Calculated properties

Cu2BaAs2 (100) (I4/mmm), 8.4-Å-thick slab by PET-MAD-S 1.6 (machine-learned potential) => surface energy 0.68 J/m2
δ1-molybdenum mononitride (11-20), 5.7-Å-thick slab by PBE => density of states within about 0.2 eV of the Fermi level 0.478 states/eV per atom
wurtzite gallium monoarsenide by r²SCAN => volume 22.7 Å³/atom; vs experiment: GaAs (F-43m): volume 22.59 Å³/atom (diffraction)
D022 vanadium trialuminide, In-for-Al substitution (site 1 of 2), 1 of 27 replaced by revPBE (remark: doubtful: it includes the strain energy of another functional's geometry) => substitution energy 1.28 eV